Computed values

r2SCAN+U predicts that trigonal Ta₂MnBa₃O₉ (P3̄m1) has a max. atomic moment of 4.25 μ_B, a magnetization of 0.00 T and an E(lowest non-FM order) − E(FM) of -3 meV per magnetic atom.
r2SCAN meta-GGA predicts that tetragonal CuMn (P4/mmm) has a max. atomic moment of 3.81 μ_B, a magnetization of 0.00 T, a modulus of the electron spin polarization P(EF) of 0.00 % and an E(lowest non-FM order) − E(FM) of -90 meV per magnetic atom.
r2SCAN meta-GGA predicts that rhombohedral AlBe₃MnB (R3m) has a max. atomic moment of 1.83 μ_B, a magnetization of 0.00 T, a modulus of the electron spin polarization P(EF) of 0.00 % and an E(lowest non-FM order) − E(FM) of -51.1 meV per magnetic atom.
HSE06 hybrid DFT gives monoclinic GaFe₃O₆ (C2/c) a max. atomic moment of 4.04 μ_B, a magnetization of 0.27 T and an E(lowest non-FM order) − E(FM) of -123 meV per magnetic atom.
r2SCAN meta-GGA gives orthorhombic CoFe₅Li₆As₆ (C222) a max. atomic moment of 2.88 μ_B, a magnetization of 0.00 T and a modulus of the electron spin polarization P(EF) of 0.00 %.
r2SCAN meta-GGA gives orthorhombic Ba₁₁Ir₃O₂₂ (C222₁) a max. atomic moment of 1.13 μ_B, a magnetization of 0.00 T and an E(lowest non-FM order) − E(FM) of -22 meV per magnetic atom.
r2SCAN+U gives monoclinic Ir₂MnO₅ (C2/m) (remark: the magnetic order is undecided) a max. atomic moment of 3.95 μ_B, a magnetization of 0.47 T, a modulus of the electron spin polarization P(EF) of 33 % and an E(lowest non-FM order) − E(FM) of 2 meV per magnetic atom.
HSE06 hybrid DFT predicts that beta-FeBiO₃ (Pnma) has a max. atomic moment of 4.00 μ_B, a magnetization of 0.00 T and an E(lowest non-FM order) − E(FM) of -179 meV per magnetic atom. In the lab, FeBiO3 (rhombohedral R3c) shows a saturation magnetisation of 0.0149 T (film, 298 K, weak ferromagnetism, maximum field 30 kOe, substrate contribution subtracted, magnetic hysteresis loop). In the lab, FeBiO3 (R3c) shows an ordered moment of 3.9 μB (for Fe, give or take 0.2, including the spin that spreads onto neighbouring oxygen, at 5 K, by inelastic neutron scattering, on a single crystal).
r2SCAN+rVV10 gives Ru3Bi5 (P21/m) a max. atomic moment of 0.78 μ_B, a magnetization of 0.00 T, a modulus of the electron spin polarization P(EF) of 0.00 % and an E(lowest non-FM order) − E(FM) of -5 meV per magnetic atom.
r2SCAN meta-GGA predicts that orthorhombic CrK₃H₇ (Fmm2) has a max. atomic moment of 1.50 μ_B, a magnetization of 0.00 T and an E(lowest non-FM order) − E(FM) of -4 meV per magnetic atom.
r2SCAN meta-GGA gives tetragonal FeBa₂N (I4/mcm) a max. atomic moment of 2.33 μ_B, a magnetization of 0.00 T, a modulus of the electron spin polarization P(EF) of 0.00 % and an E(lowest non-FM order) − E(FM) of -301 meV per magnetic atom.
r2SCAN meta-GGA predicts that rhombohedral Al₂Fe₃Ag₃O₃F₁₂ (R32) has a max. atomic moment of 3.72 μ_B, a magnetization of 0.00 T and an E(lowest non-FM order) − E(FM) of -283 meV per magnetic atom.